Calculations on ordered Ge0.5Si2.5C in Pmm2 (uniaxial strain ∥ [100]: +1.2%) with r2SCAN+SOC yield a volume of 15 Å³/atom.

With r2SCAN meta-GGA, we obtain for Mg6SeO5 in P31m a volume of 13 Å³/atom.

With r2SCAN meta-GGA, we obtain for CsLaS2O8 in P-3m1 a density of 3.216 g/cm³, a mean distance to the nearest neighbour of 1.707 Å, a lattice constant a of 5.640 Å, a lattice constant c of 8.698 Å and a mean distance from the La site to its 6 nearest neighbours of 2.387 Å. Measurements on CsLaS2O8 (monoclinic, P21/c) find a density of 4.13 g/cm³ (calculated from X-ray cell).

Calculations on Cu2Ag2Zn in I4/mmm with DFT (PBEsol) yield a bulk modulus of 133 GPa.

Calculations on Sn2Ge2S2TeSe in Pm with rVV10 yield a hole mass (harmonic mean over directions) of 0.589 m_e, a shear modulus (Hill average) of 13.85 GPa, a Young's modulus (Hill average) of 35.53 GPa, a highest zone-centre vibration of the computed cell of 245.8 cm⁻¹, an energy of mixing from SnGeSSe and SnGeSTe in the Pmn21 structure of 4.309 meV/atom and a Poisson's ratio (Hill average) of 0.283.

Calculations on RbKLi2Se2 in P4mm (+3% (110) biaxial strain) with MACE-MPA-0 (machine-learned potential) yield a volume of 27 Å³/atom.

With TASK, we obtain for Lu2TaBiO8 in C2 a mean electron effective mass of 1.30 m_e.

With r2SCAN meta-GGA, we obtain for HgN2 in C2/m a hole mass (harmonic mean over directions) of 0.463 m_e.

With DFT (PBEsol), we obtain for TiNbRu2 in P4/mmm an elastic constant C13 of 208.2 GPa, an elastic constant C33 of 320.2 GPa, an elastic constant C44 of 83.84 GPa, a Poisson's ratio (Hill average) of 0.363, a longitudinal speed of sound in a polycrystal of 5.977 km/s and a transverse speed of sound in a polycrystal of 2.773 km/s.

With PET-MAD-S 1.6 (machine-learned potential), we obtain for 9R-BaRuO3 in R-3m (-1.6% uniaxial strain along [0001]) a volume of 14 Å³/atom. When unstrained BaRuO3 (R-3m) is measured, the volume is 13.78 Å³/atom (diffraction).

With PET-OMAD-S+D3(BJ) (machine-learned potential), we obtain for ordered AlSb0.25As0.75 in P2_1 a bulk modulus of 66 GPa.

Calculations on Si3C in P3m1 (at 3 GPa) with HSE06 hybrid DFT yield a volume of 14 Å³/atom.

Calculations on RbKAs2F8 in C2 with DFT (PBEsol) (remark: doubtful) yield a lattice constant c of 7.923 Å.

Calculations on ThSi2-type YSi2 (uniaxial strain ∥ [100]: -1.5%) with DFT (PBEsol) yield a volume of 19 Å³/atom. When unstrained YSi2 (P6/mmm) is measured, the volume is 17.53 Å³/atom (diffraction).

Calculations on K2GaAlO4 in P2/m with DFT-LDA yield a volume of 11 Å³/atom.

With rMGGAC, we obtain for La2PtSe in R-3m a theoretical band gap of 0.0 eV.

Calculations on CaScP in P4/nmm with DFT (PBEsol) yield a density of states within about 0.2 eV of the Fermi level of 1.020 states/eV per atom, a shear modulus (Hill average) of 43.21 GPa, a Young's modulus (Hill average) of 105.5 GPa, an elastic constant C11 of 118.2 GPa, an elastic constant C12 of 30.80 GPa and an elastic constant C13 of 39.42 GPa.

With DFT (PBEsol), we obtain for La2Ru4ZnSn3 in P-4m2 (fixed La2Ru4ZnGe3 cell) (remark: without LO-TO splitting) a highest zone-center phonon frequency of 313 cm-1.

Calculations on SrLa2SnO6 in R3 with MACE-MPA-0 (machine-learned potential) yield a lowest optical phonon at the zone centre (negative if imaginary) of 102.4 cm⁻¹.

Calculations on Pb4CdTe5 in Immm with PET-OMat-S (machine-learned potential) yield a shear modulus (Hill average) of 15.02 GPa, a Young's modulus (Hill average) of 39.89 GPa, a Poisson's ratio (Hill average) of 0.328, a longitudinal speed of sound in a polycrystal of 2.764 km/s, a transverse speed of sound in a polycrystal of 1.398 km/s and an elastic Debye temperature of 143.9 K.

Calculations on Sc3AlGeO8 in Cm with r2SCAN meta-GGA yield a formation energy of -3.1 eV/atom.

With r2SCAN+D3(BJ), we obtain for Sn2Se3 in C2/m a volume of 26 Å³/atom.

Calculations on MgIrZn2 in P4/mmm with HISS yield a theoretical band gap of 0.0 eV.

With DFT-LDA, we obtain for Cr2Mn3Al in P4/mmm (+1.5% (001) biaxial strain) a density of states within about 0.2 eV of the Fermi level of 0.736 states/eV per atom, an energy relative to the unstrained cell of 7.878 meV/atom and a mean in-plane stress, positive in tension of 7.868 GPa.

Calculations on BBr3 in P6_3/m (under 2 GPa pressure) with rVV10 yield a lowest optical phonon at the zone centre (negative if imaginary) of 44.74 cm⁻¹.

With PBE0-1/3, we obtain for SrNb2O6 in Pbam a bulk modulus of 129 GPa.

Calculations on Cd2La2CuAgP4 in Cm (fixed Mg2La2CuAgP4 cell) with DFT-LDA yield a theoretical smallest direct gap of 0.351 eV.

Calculations on Cs4SSe in R-3m with HSE06 hybrid DFT yield a theoretical band gap of 2.9 eV.

Calculations on YCuAl2 in Cmcm with HSE06 hybrid DFT yield a theoretical band gap of 0.0 eV.

Calculations on cubic BaFeO3 in Pm-3m with PBEsol+U (remark: without LO-TO splitting) yield a highest zone-center phonon frequency of 457 cm-1.

With PET-OMat-S (machine-learned potential), we obtain for HfTiCu in I4mm (-3% uniaxial strain along [100]) (remark: without LO-TO splitting) a highest zone-center phonon frequency of 240 cm-1.

With GFN1-xTB (tight binding), we obtain for WZ InP (+1.5% strain along the [1-100] axis, no transverse cell relaxation) a lowest optical phonon at the zone centre (negative if imaginary) of 47.59 cm⁻¹.